Simulation summary

We ran DFT-PBEsol on Pb substituting for Al (3-fold site) in GaAlNP [P3m1] (1 in 8) and found that its a-axis lattice constant is 3.546 angstrom, its c is 11.59 angstrom, its mean dopant–neighbour distance over the 3 closest atoms is 2.416 angstrom and its change in average atomic volume is 3.866 %. We ran DFT-PBEsol on the point defect Pb_Ti (site 2 of 2) in HfTi3N4 [#166] (1/12 substitution) and found that its a-axis lattice constant is 3.089 angstrom, its c is 29.91 angstrom, its mean dopant–neighbour distance over the 6 closest atoms is 2.338 angstrom and its change in average atomic volume is 4.667 %. We ran DFT-PBEsol on the point defect Bi_Te (site 2 of 5) in Sb4Te5Se [#1] (1/20 substitution) and found that its a-axis lattice constant is 4.229 angstrom, its b is 7.320 angstrom, its c is 10.18 angstrom, its mean dopant–neighbour distance over the 3 closest atoms is 3.055 angstrom and its change in average atomic volume is -0.324 %. We ran DFT-PBE on In substituting for Cd in Cd2SnO4 [Pbam] (1 in 8) and found that its a-axis lattice constant is 5.640 angstrom, its b is 10.16 angstrom, its c is 3.252 angstrom, its mean dopant–neighbour distance over the 6 closest atoms is 2.283 angstrom and its change in average atomic volume is 0.747 %. When the point defect Ga_Sn in Si2GeSn [#160] (1/7 substitution) is calculated with DFT-r2SCAN, the a-axis lattice constant is 4.054 angstrom, the c is 20.02 angstrom, the mean dopant–neighbour distance over the 4 closest atoms is 2.395 angstrom and the change in average atomic volume is -1.894 %. When Ca substituting for Sr in fluorite-type SrCl2 [Fm-3m] (1 in 16) is calculated with DFT-PBEsol, the a-axis lattice constant is 6.892 angstrom, the mean dopant–neighbour distance over the 8 closest atoms is 2.914 angstrom and the change in average atomic volume is -0.712 %. When TaMo5 [#65] is calculated with DFT-PBE, the a-axis lattice constant is 4.505 angstrom, the b is 13.48 angstrom, the c is 3.184 angstrom, the ρ_calc is 11.35 g cm⁻³, the mean nearest-neighbour distance is 2.733 angstrom and the shortest interatomic contact is 2.720 angstrom. When N substituting for O (site 6 of 6) in HfWO5 [Pmm2] (5% N) is calculated with DFT-PBEsol, the a-axis lattice constant is 3.839 angstrom, the b is 13.29 angstrom, the c is 3.889 angstrom, the mean dopant–neighbour distance over the 2 closest atoms is 2.007 angstrom and the change in average atomic volume is 1.030 %. We ran DFT (LDA) on InGaP2 [P3m1] and found that its a-axis lattice constant is 3.954 angstrom and its c is 13.10 angstrom. We ran DFT-PBE on hexagonal iron selenide and found that its a-axis lattice constant is 3.827 angstrom and its c is 5.019 angstrom. In experiments on it, a = 3.636, c = 5.946 Å (diffraction). We ran DFT-PBEsol on the point defect Se_C in TiMo3C2N2 [#164] (1/8 substitution) and found that its a-axis lattice constant is 2.900 angstrom, its c is 11.38 angstrom, its mean dopant–neighbour distance over the 6 closest atoms is 2.345 angstrom and its change in average atomic volume is 3.496 %. We ran DFT-PBEsol on AlGaP2Se8 [#5] and found that its a-axis lattice constant is 8.807 angstrom, its b is 8.312 angstrom, its c is 8.141 angstrom and its interaxial angle β in the conventional cell is 90.11 °. We ran DFT-PBEsol on CoFe [#65] and found that its a-axis lattice constant is 2.789 angstrom, its b is 4.001 angstrom, its c is 3.956 angstrom, its ρ_calc is 8.634 g cm⁻³, its mean nearest-neighbour distance is 2.420 angstrom and its shortest interatomic contact is 2.420 angstrom. As measured, CoFe (phase not stated) has a density of 8.3 g/cm³ (Permendur, nominal 50% Co). When LiYS2 [#166] is calculated with DFT-PBEsol, the a-axis lattice constant is 3.862 angstrom, the c is 18.21 angstrom, the ρ_calc is 3.389 g cm⁻³, the mean nearest-neighbour distance is 2.692 angstrom and the shortest interatomic contact is 2.687 angstrom. In experiments on it, a = 3.898, c = 18.56 Å. We ran DFT-r2SCAN on the point defect S_P (site 1 of 2) in zinc phosphide [#206] (1/16 substitution) and found that its a-axis lattice constant is 11.36 angstrom, its mean dopant–neighbour distance over the 6 closest atoms is 2.566 angstrom and its change in average atomic volume is 0.568 %. We ran DFT (LDA) on Ga3PAsSb [#156] and found that its a-axis lattice constant is 4.024 angstrom and its c is 9.884 angstrom. When Ge substituting for In in Y2ScInN4 [I-4m2] (1 in 4) is calculated with DFT-PBE, the a-axis lattice constant is 4.795 angstrom, the c is 9.464 angstrom, the mean dopant–neighbour distance over the 6 closest atoms is 2.365 angstrom and the change in average atomic volume is 0.073 %. We ran DFT-PBEsol on Sb3AsSe3 [#160] and found that its a-axis lattice constant is 10.40 angstrom and its c is 6.528 angstrom. We ran DFT-PBEsol on the point defect Pt_Cr in cadmium chromium sulfide thiospinel (12.5% Pt substitution) and found that its a-axis lattice constant is 10.15 angstrom, its mean dopant–neighbour distance over the 6 closest atoms is 2.417 angstrom and its change in average atomic volume is 0.188 %. We ran DFT-r2SCAN on the point defect Cd_Al (5-fold site) in alumina [#160] (1/14 substitution) and found that its a-axis lattice constant is 3.047 angstrom, its c is 17.60 angstrom, its mean dopant–neighbour distance over the 5 closest atoms is 2.083 angstrom and its change in average atomic volume is 4.610 %. When the point defect F_S (site 1 of 3) in W2S3Se [#160] (1/12 substitution) is calculated with PBE+D3(BJ), the a-axis lattice constant is 3.173 angstrom, the mean dopant–neighbour distance over the 3 closest atoms is 2.324 angstrom and the change in average atomic volume is -1.222 %. When W substituting for Nb in Nb [I4/mmm] (under +1.5% of biaxial strain in the (001) plane, 1 in 32) is calculated with DFT-PBEsol, the a-axis lattice constant is 3.319 angstrom, the c is 3.211 angstrom, the mean dopant–neighbour distance over the 14 closest atoms is 3.012 angstrom and the change in average atomic volume is -0.265 %. When PdNi [#166] is calculated with DFT-PBEsol, the a-axis lattice constant is 2.657 angstrom, the c is 12.51 angstrom, the ρ_calc is 10.75 g cm⁻³, the mean nearest-neighbour distance is 2.589 angstrom and the shortest interatomic contact is 2.589 angstrom. When Se substituting for I (site 3 of 6) in 6H-CdI2 [P3m1] (4.17% Se) is calculated with PBE+D3(BJ), the a-axis lattice constant is 4.221 angstrom, the c is 20.46 angstrom, the mean dopant–neighbour distance over the 3 closest atoms is 2.718 angstrom and the change in average atomic volume is -1.195 %. When WMo2 [#69] is calculated with DFT-PBEsol, the a-axis lattice constant is 3.139 angstrom, the b is 4.439 angstrom, the c is 13.34 angstrom, the ρ_calc is 13.43 g cm⁻³, the mean nearest-neighbour distance is 2.715 angstrom and the shortest interatomic contact is 2.714 angstrom. We ran DFT-PBEsol on the point defect O_S in B1 strontium sulfide (1/16 substitution) and found that its a-axis lattice constant is 5.932 angstrom, its mean dopant–neighbour distance over the 6 closest atoms is 2.797 angstrom and its change in average atomic volume is -2.251 %. When the point defect Sc_W in WMoS2Te2 [#156] (1/4 substitution) is calculated with PBE+D3(BJ), the a-axis lattice constant is 3.347 angstrom, the c is 12.96 angstrom, the mean dopant–neighbour distance over the 6 closest atoms is 2.680 angstrom and the change in average atomic volume is 1.648 %. We ran DFT-PBEsol on SnGe [#186] and found that its a-axis lattice constant is 4.311 angstrom, its c is 7.093 angstrom, its ρ_calc is 5.567 g cm⁻³, its mean nearest-neighbour distance is 2.643 angstrom and its average distance from Sn to its 4 nearest neighbors is 2.646 angstrom. We ran DFT-PBEsol on the point defect Fe_Zn (site 2 of 5) in CdZn5O6 [#156] (1/20 substitution) and found that its a-axis lattice constant is 3.267 angstrom, its c is 16.16 angstrom, its mean dopant–neighbour distance over the 4 closest atoms is 1.922 angstrom and its change in average atomic volume is 0.347 %. When the point defect C_N (site 3 of 3) in Ga5AlN6 [#157] (16.7% C substitution) is calculated with DFT-PBE, the a-axis lattice constant is 5.571 angstrom, the c is 5.278 angstrom, the mean dopant–neighbour distance over the 4 closest atoms is 1.978 angstrom and the change in average atomic volume is 2.174 %. We ran DFT-PBE on a (110) film of W (about 11 Å thick) and found that its a-axis lattice constant is 3.186 angstrom, its b is 4.506 angstrom, its mean nearest-neighbour distance is 2.704 angstrom and its thickness d from the bottommost to the topmost atom is 8.849 angstrom. We ran PBE+D3(BJ) on In3TeSeS [#8] and found that its a-axis lattice constant is 20.45 angstrom, its b is 4.080 angstrom, its c is 9.865 angstrom, its ρ_calc is 5.258 g cm⁻³, its mean nearest-neighbour distance is 2.645 angstrom and its interaxial angle β in the conventional cell is 116.5 °.